Task: estimate the DFT (r2SCAN) result for Fe2P-type CoNiP.
Answer: volume 10.5 Å³ per atom

Task: estimate the DFT (r2SCAN) result for tetragonal NiZn.
Answer: volume 11.6 Å³ per atom
In the lab, it shows a volume of 12.19 Å³/atom (diffraction).

Q: What does DFT (r2SCAN) give for Hf₇RuO₁₆ (space group P1, triclinic)?
A: The volume is 11.1 Å³ per atom.

Q: What does DFT-PBEsol give for CaRh₃Zn₂ (space group P6/mmm, hexagonal)?
A: The volume is 16.5 Å³ per atom.

Q: What does r²SCAN+rVV10 give for Hf₂₃N₂₄ (space group R3̄m, rhombohedral)?
A: The volume is 11.7 Å³ per atom.

Task: estimate the DFT-PBEsol result for OsAs₂Se (space group P2₁/c, monoclinic).
Answer: volume 19.4 Å³ per atom

Q: What does DFT (r2SCAN) give for LiPt₄ (space group P6₃/mmc, hexagonal)?
A: The volume is 20.9 Å³ per atom.

Task: estimate the DFT (r2SCAN) result for Zn₈In₃Ga₅O₂₀ (space group R3m, rhombohedral).
Answer: volume 11.5 Å³ per atom

Q: What does DFT (r2SCAN) give for La2Nb2O7Br2 (space group P42/m)?
A: The volume is 16.7 Å³ per atom.

Q: What does DFT (r2SCAN) give for La₂Ni₃PdSb₄ (space group P4̄m2, tetragonal)?
A: The volume is 20.9 Å³ per atom.

Task: estimate the DFT (r2SCAN) result for Fe3Ir2 (space group C2/m).
Answer: volume 13.0 Å³ per atom

Q: What does DFT (r2SCAN) give for ErRh₃Si₂ (space group Cccm, orthorhombic)?
A: The volume is 15.6 Å³ per atom.

Task: estimate the r²SCAN+rVV10 result for LiZn₂GaS₄ (space group Pmn2₁, orthorhombic).
Answer: volume 19.5 Å³ per atom

Task: estimate the DFT (r2SCAN) result for YAg₃ (space group I4/mmm, tetragonal).
Answer: volume 20.1 Å³ per atom

Task: estimate the DFT (r2SCAN) result for Ni₅Zn₃Al₂ (space group C2/m, monoclinic).
Answer: volume 11.7 Å³ per atom

Q: What does DFT (r2SCAN) give for ZrCo₂Si₂ (space group I4/mmm, tetragonal)?
A: The volume is 13.3 Å³ per atom.

Q: What does r²SCAN+U give for La₁₆CuNi₇O₃₂ (space group P1̄, triclinic)?
A: The volume is 13.7 Å³ per atom.

Q: What does DFT (r2SCAN) give for Hf₅Sn₂N₄ (space group P6̄m2, hexagonal)?
A: The volume is 14.7 Å³ per atom.

Q: What does DFT (r2SCAN) give for BaMg₂PtCu (space group P4/nmm, tetragonal)?
A: The volume is 22.4 Å³ per atom.

Task: estimate the r²SCAN+rVV10 result for CaMgSe₂ (space group P4/mmm, tetragonal).
Answer: volume 23.3 Å³ per atom

Q: What does DFT (r2SCAN) give for Ta₃Al₂C (space group P4₁32, cubic)?
A: The volume is 14.6 Å³ per atom.

Q: What does DFT (r2SCAN) give for RaSc2Os (space group P4/nmm)?
A: The volume is 34.0 Å³ per atom.

Q: What does DFT (r2SCAN) give for LaHf₂Os₂ (space group I4/mmm, tetragonal)?
A: The volume is 22.4 Å³ per atom.

Task: estimate the hybrid DFT (HSE06) result for Cs₂Li₄Se₂S (space group I4/mmm, tetragonal).
Answer: volume 24.6 Å³ per atom

Task: estimate the DFT (r2SCAN) result for Ti₃C₂Sb (space group P3̄m1, trigonal).
Answer: volume 13.4 Å³ per atom

Q: What does DFT (r2SCAN) give for HgAlSiO₄(OH) (space group Pnma, orthorhombic)?
A: The volume is 9.8 Å³ per atom.

Task: estimate the DFT (r2SCAN) result for RbRu₂O₆ (space group P6₃/mcm, hexagonal).
Answer: volume 16.1 Å³ per atom

Q: What does r²SCAN+rVV10 give for Rb2CoSe2 (space group Ibam)?
A: The volume is 30.9 Å³ per atom.

Task: estimate the DFT-PBEsol result for LaZr₃₅ (space group P6̄m2, hexagonal).
Answer: volume 22.7 Å³ per atom

Task: estimate the DFT (r2SCAN) result for Mn4FeB5 (space group Pnma).
Answer: volume 8.3 Å³ per atom

Task: estimate the r²SCANh result for Ba₃₁CaTi₇SiN₃₂ (space group P1, triclinic).
Answer: volume 20.8 Å³ per atom

Q: What does DFT (r2SCAN) give for KCu₅S₃ (space group C2/c, monoclinic)?
A: The volume is 17.8 Å³ per atom.